rock-salt copper(I) chloride by GFN1-xTB (tight binding) => volume 16.7 A^3/atom; vs observed: CuCl (P63mc): volume 21.25 Å³/atom (diffraction)
LiLaBi2O7 (space group I-4m2) by PET-OMAD-S (machine-learned potential) => volume 15.2 A^3/atom
HfZrC2 (space group R-3m) by LDA => volume 12.2 A^3/atom
BN (space group P-6m2), +1% biaxial strain in the (0001) plane by rev-vdW-DF2 => volume 9.0 A^3/atom; vs observed: unstrained BN (F-43m): volume 5.91 Å³/atom (diffraction)
C2TaTi (space group #59), ε_[100] = +1.6%, uniaxial by r2SCAN => volume 10.8 A^3/atom
ordered In0.25Ga0.5Al0.25As (space group #6) by LDA => volume 23.5 A^3/atom
FeSnF4 (space group Cmmm) by revPBE => volume 16.5 A^3/atom
CoNi3Al4 (space group R-3m) by PBEsol => volume 11.6 A^3/atom
AgCu2In (space group #216) by PET-MAD-S 1.6 (machine-learned potential) => volume 15.4 A^3/atom
HgSe2Te4Zn5 (space group #156) by PBE+D4 => volume 27.6 A^3/atom
beta-quartz germanium dioxide, at 4 GPa by PET-OMat-S+D3(BJ) (machine-learned potential) => volume 15.8 A^3/atom; vs observed: GeO2 (P42/mnm) at ambient pressure: volume 9.22 Å³/atom (diffraction)
CuAu-I Al0.5Ga0.5As, +3% equibiaxial strain in (110) by PBEsol => volume 23.5 A^3/atom
AlCCrTi (space group #186) by PET-OMat-S (machine-learned potential) => volume 12.5 A^3/atom
AlSn3V12 (space group #47), at 10 GPa by r2SCAN => volume 14.0 A^3/atom
WTa3O8 (space group Cmmm) by PET-OMat-S (machine-learned potential) => volume 12.2 A^3/atom
tetragonal zirconia, ε_[110] = -2.25%, uniaxial by PBE => volume 11.3 A^3/atom; vs observed: unstrained ZrO2 (P42/nmc): volume 11.16 Å³/atom (diffraction)